First-principles data

- Rb2O6BrCl in Cm: PBE0@PBE theoretical smallest direct gap 6.246 eV
- Ga4PAs3 in Pc, monoclinic, +1% biaxial strain parallel to (010): PW91 theoretical smallest direct gap 0.229 eV; vs experiment: Ga4PAs3 (alloy, F-43m): band gap = 1.72 eV (film, photoluminescence)